First-principles data

Formula	Space group	Case	Method	Remark	Result	expt.
Mg2CuO2Cl2	I4/mmm	-	WC	-	DOS near EF (about ±0.2 eV) 0.126 states/eV per atom	-
Mg7Sn	P-6m2	-	DFT (PBEsol)	doubtful	DOS near EF (about ±0.2 eV) 0.453 states/eV per atom	-
MnCo7	Im-3m	-	DFT (PBEsol)	-	DOS near EF (about ±0.2 eV) 1.335 states/eV per atom; spin polarization near EF -73.09 %; G_Hill 69.55 GPa; VRH-averaged elastic modulus E 188.7 GPa; single-crystal elastic constant C11 248.1 GPa; single-crystal elastic constant C12 205.3 GPa	-
Pt5CuP	P4/mmm	+0.75% biaxial strain in the (001) plane	vdW-DF-C09	-	DOS near EF (about ±0.2 eV) 0.787 states/eV per atom; strain energy 1.980 meV per atom; average in-plane normal stress (+ tensile, − compressive) 2.480 GPa	-
IrRh2Co2Cu3	Fmmm	-	SOGGA	-	DOS near EF (about ±0.2 eV) 1.516 states/eV per atom; spin polarization near EF -46.99 %; maximum site-projected spin moment 1.594 μB	-
ordered Zr1.5Ti1.5Pb	P-6m2	-	HSE06 hybrid DFT	-	DOS near EF (about ±0.2 eV) 0.682 states/eV per atom	-
Co2FeSi	Fm-3m	+3% strain applied along the [111] axis	DFT-LDA	-	DOS near EF (about ±0.2 eV) 1.349 states/eV per atom; average electron speed at the Fermi level 1.995 10⁵ m/s; spin polarization near EF -69.86 %; maximum site-projected spin moment 2.523 μB; spin-orbit-induced magnetic anisotropy energy (positive for an easy axis) 0.015 meV per atom; MAE per unit volume (positive for easy-axis anisotropy) 0.222 MJ/m³	unstrained Co2FeSi (L2_1 full Heusler, Fm-3m): ordered moment = 2.6 μB (for Fe, 300 K, XMCD at L2)
MnPt6In	P4/mmm	-	r2SCAN-L	-	DOS near EF (about ±0.2 eV) 0.805 states/eV per atom; spin polarization near EF 11.52 %; maximum site-projected spin moment 3.931 μB	-